Benchmark for Ni31Si12 (P321)

Lattice constant c. In the lab it is 12.288 Å (hexagonal, X-ray diffraction) and 12.277 Å (γ, Ni31Si12 type). Calculations give 12.02 Å with HSE06+D3, 12.38 Å with revPBE, 12.12 Å with GGA-PBEsol, 12.17 Å with vdW-DF-cx, 12.24 Å with r2SCAN0, 12.08 Å with revTPSS, 12.16 Å with r²SCAN, 12.22 Å with vdW-DF3-opt2, 12.09 Å with HSEsol, 12.21 Å with HSE, 12.3 Å with GGA-PBE, 12 Å with DFT-LDA, 12.34 Å with LAK and 12.2 Å with PBE0.

Lattice constant a. In the lab it is 6.671 Å (trigonal P321, diffraction). Calculations give 6.563 Å with r2SCAN+D3, 6.573 Å with HSE, 6.674 Å with LAK, 6.561 Å with revPBE+D3, 6.58 Å with r2SCAN+rVV10, 6.568 Å with PBE0, 6.528 Å with DFT-LDA, 6.591 Å with GGA-PBEsol, 6.597 Å with PBE+D3, 6.672 Å with GGA-PBE, 6.596 Å with r²SCAN, 6.567 Å with r2SCAN0, 6.724 Å with RPBE and 6.701 Å with rVV10.

Density. Measurements give 7.56 g/cm³ (hexagonal, calculated from X-ray lattice constants) and 7.58 g/cm³ (γ, Ni31Si12 type). Calculations give 7.85 g/cm³ with GGA-PBEsol and 7.82 g/cm³ with r²SCAN.

Volume. Measurements give 11.01 Å³/atom (diffraction). Calculations give 11.3 Å³/atom with RPBE, 10.55 Å³/atom with r2SCAN+D4, 10.48 Å³/atom with r2SCAN+D3, 11.86 Å³/atom with vdW-DF2, 10.84 Å³/atom with vdW-DF3-opt2, 10.61 Å³/atom with GGA-PBEsol, 10.6 Å³/atom with PBE0, 10.62 Å³/atom with HSE, 10.53 Å³/atom with r2SCANh, 10.65 Å³/atom with r²SCAN, 10.63 Å³/atom with OFR2, 10.3 Å³/atom with DFT-LDA, 11.03 Å³/atom with GGA-PBE and 11.07 Å³/atom with LAK.

Formation energy. Measurements give -1850 kJ/mol, or -0.4459 eV/atom (formation enthalpy). Calculations give -0.516 eV/atom with vdW-DF-cx, -0.488 eV/atom with GGA-PBE, -0.553 eV/atom with GGA-PBEsol, -0.463 eV/atom with HSE, -0.5 eV/atom with r2SCAN+D3, -0.466 eV/atom with r²SCAN, -0.556 eV/atom with PBE+D3, -0.572 eV/atom with DFT-LDA, -0.46 eV/atom with RPBE, -0.361 eV/atom with B3LYP, -0.323 eV/atom with BLYP, -0.46 eV/atom with BEEF-vdW, -0.468 eV/atom with PBE0 and -0.583 eV/atom with AM05.